* ordered Be2Zn0.5Cd0.5Se3 (#1): DFT-r2SCAN volume 20 Å³ per atom
* Ba4O3 (#215), +1.2% biaxial strain in the (111) plane: r2SCAN+D3(BJ) volume 32 Å³ per atom
* B2AsN (#115), at 2 GPa: r2SCAN+D4 volume 9 Å³ per atom
* BaHfPb2O6 (P4mm): PBEsol0 volume 15 Å³ per atom
* ordered In0.2Al0.8Sb (#44), +3% biaxial strain in the (001) plane: DFT-PBEsol volume 31 Å³ per atom
* In3Ga2P4Sb (R3m): optB88-vdW volume 26 Å³ per atom
* SnZrTe (#129): DFT-r2SCAN volume 25 Å³ per atom
* Zn3PbTeSe3 (#6): r2SCAN+SOC volume 27 Å³ per atom
* InAlP2 (P-4m2): DFT-r2SCAN volume 23 Å³ per atom
* Zr2P2O (#12), -1% biaxial strain in the (100) plane: DFT-PBEsol volume 18 Å³ per atom
* ordered AlP0.5As0.5 (#26): DFT-r2SCAN volume 22 Å³ per atom
* Al2BiLaO6 (#146), +3% biaxial strain in the (0001) plane: MACE-MPA-0 (machine-learned potential) volume 12 Å³ per atom
* Al3Cu2Rh (#65): DFT-r2SCAN volume 13 Å³ per atom
* SrCa2Te3 (P-3m1): DFT-PBEsol volume 33 Å³ per atom
* ordered In0.75Ga0.25P0.25Sb0.75 (#160), at 1 GPa: DFT-PBEsol volume 30 Å³ per atom
* InPt2Mg (#225): SevenNet-0 (machine-learned potential) volume 17 Å³ per atom
* Bi2O2Se (I4/mmm), +0.5% uniaxial strain along [100]: GAM volume 20 Å³ per atom [measured: unstrained Bi2O2Se (I4/mmm): volume 18.49 Å³/atom (diffraction)]
* ordered Cs0.5Na0.5ZnP (#164): DFT-PBEsol volume 23 Å³ per atom
* AlTi3C (#221): DFT-PBEsol volume 14 Å³ per atom
* chalcopyrite MgSiN2 (I-42d), +3% uniaxial strain along [110]: PET-OMat-S (machine-learned potential) volume 11 Å³ per atom
* MgPbSn2Te4 (P2/m), +4.5% biaxial strain in the (001) plane: SCAN volume 33 Å³ per atom
* Ag2CaGeS4 (#23): PET-OMat-S (machine-learned potential) volume 23 Å³ per atom
* TiIrRhCu (Pmmm): r2SCAN+D3(BJ) volume 13 Å³ per atom
* ScLuB2O6 (#148), +1% uniaxial strain along [0001]: CAM-B3LYP volume 11 Å³ per atom